Computed values

Calculations on Mg7MnScGa8Al7O32 (#1) with r²SCAN (remark: the magnetic order is undecided) yield a net magnetic moment of 0.09 μB per atom. With r²SCAN, we obtain for FeSiN2 (Pna21) a formation energy of -0.73 eV per atom. Calculations on YThCo10 (Cmmm) (no spin) with r²SCAN yield a volume of 13.1 Å³ per atom. Calculations on the (0001) surface of Co2AgTe (#164) with r²SCAN yield a surface energy of 0.06 J/m². Calculations on ScTaN2 (#194) with HSE yield a calculated least direct gap of 0.33 eV and a calculated band gap with spin-orbit coupling of 0.16 eV. Calculations on Ca2InTaO6 (P21/c) with HSE yield a net magnetic moment of 0.00 μB per atom. Calculations on Hf6Ge7Se7 (Amm2) with r²SCAN yield a density of 9.02 g/cm³, an energy above competing phases of 91 meV/atom, a cohesive energy of 5.08 eV/atom and a states at Fermi level of 0.12 per eV per atom. As measured, LiFeO2 (cubic, Fm-3m) has a density of 4.368 g/cm³ (single crystal). With HSE, we obtain for LiFeO2 (#12) a calculated least direct gap of 3.23 eV, a density of 4.28 g/cm³ and an energy above competing phases of 49 meV/atom. With HSE, we obtain for RuOsSi4 (#64) a calculated band gap of 1.21 eV. With r²SCAN, we obtain for Be9C3N2 (#71) a net magnetic moment of 0.00 μB per atom. Calculations on PtBiSb (P213) with r²SCAN yield a bulk modulus of 103 GPa. With r2SCAN, against HSE06's band edges, we obtain for Na at an interstitial site in Hf2GeSiO8 (#82) a defect's donor level, below the conduction-band bottom of 1.62 eV, a defect's acceptor level, above the valence-band top of 4.84 eV and a defect's deepest level, from the nearer band edge of 1.62 eV. Calculations on Cd2SnGeP4 (#82) with HSE yield a calculated least direct gap of 1.40 eV. With r2SCAN+rVV10, we obtain for TbBiTe (P4/nmm) (remark: 4f moments left out) a net magnetic moment of 0.00 μB per atom. As measured, Sc2O3 (Ia-3) has a volume of 11.92 Å³/atom (diffraction). With r²SCAN, we obtain for Sc2O3 (#62) (nonmagnetic calculation) a volume of 11.2 Å³ per atom. Calculations on SrLu2O4 (#62) with r²SCAN yield a volume of 13.9 Å³ per atom. Calculations on the (001) surface of Sr2C2O (#62) with r²SCAN (remark: on (001), N next to Sr, H to C) yield an energy of NH3's fragments side by side in r2SCAN of -0.15 eV. With r2SCAN+rVV10, we obtain for MgIr (Pm-3m) a volume of 14.6 Å³ per atom. With r²SCAN, we obtain for the (103) surface of Hf2Ni2InSb (#122) (nonmagnetic calculation) a surface energy of 2.04 J/m². Calculations on Cd2Zn2PSeSBr (#17) with r²SCAN yield a volume of 25.0 Å³ per atom. Calculations on Ti2TaPo(PO4)6 (#146) with r2SCANh yield a volume of 13.8 Å³ per atom. Experiment gives Ca3P2 (trigonal, R3m) a density of 2.51 g/cm³. Calculations on Ca3P2 (#12) with r²SCAN yield a density of 2.22 g/cm³, an energy above competing phases of -33 meV/atom and a cohesive energy of 3.94 eV/atom. With r²SCAN, we obtain for AgBO2 (Cc) an electrons' distance to the next band at their edge of 2.49 eV, a holes' least distance to the next band, among the states near their edge of 1.47 eV, a hole mass in the lightest direction of 0.62 mₑ, a hole mass in the heaviest direction of 13.78 mₑ, a distance from the holes' edge to the other spin's of 0.00 eV and a holes' distance to the next band at their edge of 1.57 eV. With r²SCAN, we obtain for NaZr2TaC2O2 (#166) a density of 7.55 g/cm³, an energy above competing phases of -3 meV/atom, a cohesive energy of 7.06 eV/atom and a states at Fermi level of 0.13 per eV per atom. Calculations on the (011) surface of H2SiCO (#24) with r2SCAN+rVV10 (remark: may be polar) yield a surface energy of 1.51 J/m². With r²SCAN, we obtain for YIrH6 (R-3m) a formation energy of -0.53 eV per atom. In the lab, NaNbO3 (R3c) shows a volume of 11.93 Å³/atom (84 K, diffraction). Calculations on N-phase NaNbO3 with r2SCAN+rVV10 yield a volume of 11.8 Å³ per atom. Calculations on ThMn6Pt21 (R-3) with r²SCAN yield a formation energy of -0.57 eV per atom. Calculations on the (0001) surface of Hg2Hf2Zr2N3 (#164) with r²SCAN yield a surface energy of 0.82 J/m². Calculations on a Zr substitutional on Nb in Cu15TaNb4S20 (#160) with the study of a defect (r2SCAN, against HSE06's band edges) yield a defect's formation energy in mid-gap, under the growth that favours it of 0.67 eV. With GGA-PBEsol, we obtain for BaThCuZnSi2 (#156) a bulk modulus of 74 GPa. With r2SCAN+U, we obtain for Li2NiCoO4 (P2/m) a formation energy of -1.59 eV per atom.